KBSe$_2$ (space group C2/c, #15) was studied in r²SCAN+rVV10, where its formation energy per atom equals -0.71 eV/atom. ordered Na$_{0.5}$Li$_{0.5}$AsS$_2$ (space group Pc, #7) was studied in r²SCAN, where its formation energy per atom equals -0.70 eV/atom. Within r²SCAN, GdThRu$_6$B$_4$ (space group Pmmm, #47) is found to have a formation energy per atom of -0.51 eV/atom. HfBCl (space group Cmcm, #63) was studied in r²SCAN+rVV10, where its formation energy per atom equals -1.33 eV/atom. Within r²SCAN+rVV10, BiTeI (space group F-43m) is found to have a formation energy per atom of -0.39 eV/atom. Experimentally, BiTeI (P3m1) has a formation enthalpy of -82.58 kJ/mol (298 K, EMF data of Aliev and Babanly 2008). Mg2PCl (space group R-3m) was studied in r²SCAN, where its formation energy per atom equals -1.21 eV/atom. Within r²SCAN+rVV10, dipotassium disulfide (K$_2$S$_2$) (space group P$\bar{6}$2m, #189) is found to have a formation energy per atom of -1.12 eV/atom. Experiment gives it a formation enthalpy of -432.2 kJ/mol (298 K). Within r²SCAN+rVV10, PdBrCl (space group P2$_1$/c, #14) is found to have a formation energy per atom of -0.55 eV/atom. Rb$_2$AsCl$_5$ (space group I4mm, #107) was studied in r²SCAN+rVV10, where its formation energy per atom equals -1.62 eV/atom. Within r²SCAN, Ca3Ir4Al4 (space group I-43m) is found to have a formation energy per atom of -0.73 eV/atom. PbCdS2 (space group R-3m) was studied in PBEsol, where its formation energy per atom equals -0.54 eV/atom. Rb$_6$Na$_2$Sb$_2$S$_9$ (space group P$\bar{3}$m1, #164) was studied in r²SCAN, where its formation energy per atom equals -0.93 eV/atom. Within r²SCAN, MgSi$_2$O$_5$ (space group Ccc2, #37) is found to have a formation energy per atom of -3.00 eV/atom. Ir$_2$Be$_2$B (space group P4/nmm, #129) was studied in r²SCAN, where its formation energy per atom equals -0.41 eV/atom. PtAu (space group R$\bar{3}$m, #166) was studied in r²SCAN, where its formation energy per atom equals 0.02 eV/atom. Zr$_5$Te$_6$ (space group Pm, #6) was studied in r²SCAN+D4, where its formation energy per atom equals -1.02 eV/atom. CsSbN2 (space group C2/c) was studied in r²SCAN, where its formation energy per atom equals 0.30 eV/atom. Within r²SCAN, K$_2$AgNbO$_4$ (space group Amm2, #38) is found to have a formation energy per atom of -2.05 eV/atom. Within r²SCAN+rVV10, NbAuAl (space group P6$_3$/mmc, #194) is found to have a formation energy per atom of -0.32 eV/atom. Within r²SCAN, Li$_2$ZnO$_2$ (space group P$\bar{3}$m1, #164) (NM calculation) is found to have a formation energy per atom of -1.81 eV/atom. Within optB86b-vdW, γ-diindium trisulfide is found to have a formation energy per atom of -0.58 eV/atom. Experimentally, In2S3 (I41/amd) has a formation enthalpy of -355.8 kJ/mol (298 K). Within r²SCAN, CoNiAs$_2$ (space group Pnnm, #58) is found to have a formation energy per atom of -0.23 eV/atom. Within r²SCAN+rVV10, Na$_2$MgSiS$_4$ (space group C2, #5) is found to have a formation energy per atom of -1.29 eV/atom. Within r²SCAN+rVV10, HgI$_4$ (space group P$\bar{4}$m2, #115) is found to have a formation energy per atom of -0.11 eV/atom. Lu$_2$YS$_4$ (space group Cmmm, #65) was studied in r²SCAN, where its formation energy per atom equals -2.29 eV/atom. Li$_2$VO$_3$ (space group Imm2, #44) was studied in r²SCAN+U, where its formation energy per atom equals -2.45 eV/atom. Within r²SCAN, Na$_2$Sb(AsF$_6$)F$_6$ (space group P$\bar{3}$, #147) is found to have a formation energy per atom of -2.66 eV/atom. KCu$_3$S$_2$ (space group C2/m, #12) was studied in PBE, where its formation energy per atom equals -0.47 eV/atom. Within r²SCAN+rVV10, Sn2(BO3)Br (space group P321) is found to have a formation energy per atom of -1.72 eV/atom. Within HSE06, ZnPtTeO$_6$ (space group P312, #149) is found to have a formation energy per atom of -0.92 eV/atom. Within r²SCAN, Cu$_2$CoRhO$_4$ (space group P2/m, #10) is found to have a formation energy per atom of -0.94 eV/atom. K2ZnSiSe4 (space group I-4) was studied in r²SCAN+rVV10, where its formation energy per atom equals -1.03 eV/atom.